[r2SCAN+D3] ThCr2Si2-type As2LaPd2: average volume per atom = 19.2 A^3/atom
[AM05] hematite (Fe2O3): bulk modulus B = 169 GPa [expt.: bulk modulus = 222 GPa (haematite, 298 K, with K' = 4.53)]
[RPBE] tellurobismuthite (Bi2Te3) (remark: it relaxed far from the starting structure; without LO-TO splitting): highest-frequency Γ mode without LO–TO splitting = 137 1/cm [expt.: highest zone-centre phonon = 133 cm⁻¹ (rhombohedral, 300 K, Raman)]
[optB88-vdW] cubic S4Tl3V (space group No. 217): unit-cell parameter a = 7.589 angstrom [expt.: a = 7.51 Å]
[PBE+D3] rock-salt LaS (space group Fm-3m): bulk modulus B = 87 GPa [expt.: bulk modulus = 89 GPa (powder, synchrotron X-ray diffraction in a diamond anvil cell)]
[r2SCANh] cubic H2Pr: unit-cell parameter a = 5.559 angstrom [expt.: a = 5.518 Å]
[OFR2] hexagonal Laves phase CaMg2: ΔE_f = -0.13 eV atom⁻¹ [expt.: formation enthalpy = -39.4 kJ/mol (Laves phase, 298 K, acid solution calorimetry)]
[r2SCAN] cubic NZr: ΔE_f = -1.94 eV atom⁻¹ [expt.: formation enthalpy = -365.3 kJ/mol (fcc metal lattice, 298 K)]
[PBEsol] trigonal Ce2O3 (space group No. 164): unit-cell parameter a = 3.788 angstrom, lattice parameter c = 5.945 angstrom [expt.: a = 3.89, c = 6.07 Å (D5_2 type)]
[revTPSS] A15 IrTi3 (space group No. 223): ΔE_f = -0.55 eV atom⁻¹
[HSE06+D3] zinc-blende BeS: theoretical direct band gap = 6.85 eV
[vdW-DF-cx] avicennite (O3Tl2): ΔE_f = -0.73 eV atom⁻¹ [expt.: formation enthalpy = -390.6 kJ/mol, or -0.8097 eV/atom (298 K)]